Simulation summary

| Compound | Space group | Case | Functional | Remark | Calculated band gap Eg [eV] | measured |
|---|---|---|---|---|---|---|
| Sc₃AsS₂ | C2/m | - | HSE06 hybrid DFT | - | 0.00 | - |
| TaMo | C2/m | (100) surface, 15.9 Å film | MS0 | - | 0.00 | - |
| SrIrBN | P4/nmm | (100) slab, 9.4-Å-thick slab | r2SCAN+SOC | - | 0.00 | - |
| As | P-3m1 | sheet, 1 layer | OFR2 | - | 1.80 | bulk As (amorphous): band gap 1.18 eV (300 K) |
| V₂Ir₃Zn | P4/mmm | (101) slab, 10.7-Å-thick slab | HSE06 hybrid DFT | - | 0.00 | - |
| ZrNb₃C₂N₂ | P4/mmm | (110) slab, 8.9-Å-thick slab | r2SCAN meta-GGA | - | 0.00 | - |
| HgP₂ | P4₃2₁2 | (001) slab, 4.9-Å-thick slab | r2SCAN meta-GGA | - | 1.40 | - |
| BaSr₂Pd | Cmcm | (001) slab, 15.5-Å-thick slab | HSE06 hybrid DFT | - | 0.00 | - |
| TlHgCl₃ | Pnma | (010) slab, 4.3-Å-thick slab | r2SCAN meta-GGA | - | 3.52 | bulk TlHgCl3 (Pnma): band gap 2.74 eV (single crystal, 292 K, optical absorption edge) |
| PtNi₆ | R3̄ | - | PBEsol+DMFT | - | 0.00 | - |
| PdZrSb₂ | P4/nmm | (100) slab, 6.3-Å-thick slab | HSE12s+SOC | - | 0.00 | - |
| Ga₂Al₅N₇ | C2/m | - | HSE06 hybrid DFT | - | 4.49 | - |
| Sc₄PdNi₂Zn | R3̄m | (101̄0) slab, 6.5-Å-thick slab | r2SCAN meta-GGA | - | 0.00 | - |
| Pd₂Au₄In₃ | C2/c | (001) slab, 7.6-Å-thick slab | DFT (PBEsol) | - | 0.00 | - |
| TeSe₂ | R3̄m | 2D sheet, N = 5 layers | rVV10 | doubtful: the gap is so narrow that the bands may be crossed or inverted | 0.05 | - |
| TaIrO4 | C2/m | (100) surface, 11.9 Å film | sX-LDA | - | 2.48 | - |
| Sc2Te | C2/m | (100) surface, 15.0 Å film | DFT (PBEsol) | - | 0.00 | - |
| BaCaZnIn | F4̄3m | - | r2SCAN meta-GGA | - | 0.00 | - |
| AuRhGeSe₄ | Imma | - | HSE06 hybrid DFT | - | 0.63 | - |
| LaPdAuSn₂ | P4/nmm | - | HSE06 hybrid DFT | - | 0.00 | - |
| VRu₃ | P6₃/mmc | - | BLYP | - | 0.00 | - |
| InGa3AsBi3 | Amm2 | - | TM | - | 0.00 | - |
| ScV₂Ga₄ | I4/mmm | - | DFT (PBEsol) | - | 0.00 | - |
| TiRuIrAl | - | (110)-oriented film, film thickness ~11 Å | SG4 | - | 0.00 | - |
| ZrTi2N4 | Cmcm | - | DFT (PBEsol) | - | 0.00 | - |
| Ti4V2PdAu | Pm | - | HSE12s | - | 0.00 | - |
| CoNi3Cu2 | - | (0001) film, about 12 Å thick, with Ru for the outermost Ni | DFT (PBEsol) | - | 0.00 | - |
| InAsP₂Se₆ | P2₁ | - | DD-r2SCANH | - | 1.81 | - |
| Cu₂HfS₃ | P2₁/m | (100) slab, 12.1-Å-thick slab | rev-vdW-DF2 | - | 0.56 | - |
| RhBr3 | C2/m | sheet, 4 layers | r2SCAN meta-GGA | - | 1.57 | - |
| Au₃Cu₂ | I4/mmm | (110) slab, 6.0-Å-thick slab | BEEF-vdW | - | 0.00 | - |
| Sc₂CF₂ | R3̄m | 2D sheet, layer count 1 | r2SCAN+D3(BJ) | - | 1.31 | - |